Computed values

Crystal & Space group & Case & Functional & Remark & Result & measured \\
\hline
mercurous sulfate & P2/c, No. 13 & - & r2SCAN+D4 & - & formation energy from the elements -1.08 eV per atom & formation enthalpy -741.99 kJ/mol, or -1.0986 eV/atom (298 K) \\
rubidium metaborate & R-3c, No. 167 & - & HSEsol & - & formation energy from the elements -2.39 eV per atom & formation enthalpy -971 kJ/mol (298 K) \\
K2NiF4-type distrontium ruthenate & - & - & r2SCANh & - & B_0 148 GPa & - \\
YGa & Cmcm & - & HSEsol & - & volume 23.4 Å³ per atom & volume 23.79 Å³/atom (diffraction) \\
cadmium chloride & R-3m, No. 166 & - & MS2 & - & cell length a 3.847 angstrom; c 18.774 angstrom & a = 3.854, c = 17.46 Å (hexagonal) \\
argyrodite-type Ag7AsS6 & - & - & GGA-PBEsol & - & cell length a 10.344 angstrom & a = 10.475 Å (diffraction) \\
chalcopyrite silver gallium sulfide & I-42d, No. 122 & - & r2SCAN+D4 & - & B_0 71 GPa & bulk modulus 72.2 GPa (average of published measurements) \\
lithium barium gallium selenide LiBa4Ga5Se12 & P-42_1c, No. 114 & - & vdW-DF3-opt2 & - & theoretical minimum direct band gap 1.73 eV & - \\
CoGa2O4 & Imma & - & r2SCAN+rVV10 & - & local spin moment on Co 2.52 μB & - \\
Cr2GeC MAX phase & P63/mmc & - & LAK & - & B_0 137 GPa & bulk modulus 169 GPa (anvil cell compression) \\
YTe3 & Cmcm & - & LAK & - & volume 32.4 Å³ per atom & - \\
mixed-valence perovskite CsAuBr3 & - & - & BEEF-vdW & - & formation energy from the elements -0.95 eV per atom & - \\
PrLuSe3 & Cmcm & - & AM05 & 4f levels left out & theoretical VBM–CBM gap 0.32 eV & band gap 1.56 eV (powder, diffuse reflectance) \\
Ta4AlC3 MAX phase & - & - & AM05 & - & volume 12.5 Å³ per atom & volume 12.64 Å³/atom (293 K, diffraction) \\
MnP-type cobalt monophosphide & - & - & optB88-vdW & - & total magnetic moment per atom 0.00 Bohr magnetons per atom & - \\
B2 HfCo & Pm-3m, No. 221 & - & HSEsol & - & formation energy from the elements -0.49 eV per atom & formation enthalpy -85.7 kJ/mol (by direct synthesis calorimetry) \\
Ag & Fm-3m & - & AM05 & - & G (polycrystalline average) 35.6 GPa; polycrystalline Young's modulus E 96.8 GPa; effective isotropic Poisson ratio 0.361; second-order elastic constant C11 141 GPa; second-order elastic constant C12 104 GPa; second-order elastic constant C13 104 GPa & shear modulus 27 GPa (isotropic), Young's modulus 75.8 GPa (298 K), Poisson's ratio 0.37 (polycrystal, 295 K), C11 123 GPa, C12 89.7 GPa (single crystal, 293 K, isothermal) \\
B1 Fe2 O12 P3 & P6_3/m, No. 176 & - & r²SCAN & - & formation energy from the elements -2.20 eV per atom & - \\
MnAl2O4 spinel & Fd-3m & - & HSEsol & - & volume 9.6 Å³ per atom & - \\
Cr5B3 & I4/mcm & - & r2SCANh & - & cell length a 5.434 angstrom; c 10.017 angstrom & a = 5.473, c = 10.079 Å (single crystal, 294 K, single-crystal X-ray diffraction) \\
TlBiS2 & R-3m & - & PBE+D3 & - & cell length a 4.098 angstrom; c 22.002 angstrom & a = 4.104, c = 21.872 Å (295 K, diffraction) \\
rock-salt TmTe & Fm-3m & 4f electrons in the valence & PBE+U & of the electrons alone, at long wavelengths & index of refraction 2.85; birefringence δ 0.000 & - \\
GdFe3(BO3)4 & R32 & - & B3LYP & - & second-order elastic constant C33 209 GPa; second-order elastic constant C44 49.7 GPa; second-order elastic constant C66 74.1 GPa & - \\
Ba3 P4 S16 Tb2 & Pbcn, No. 60 & - & PBE0 & - & volume 25.6 Å³ per atom & volume 24.74 Å³/atom (293 K, diffraction) \\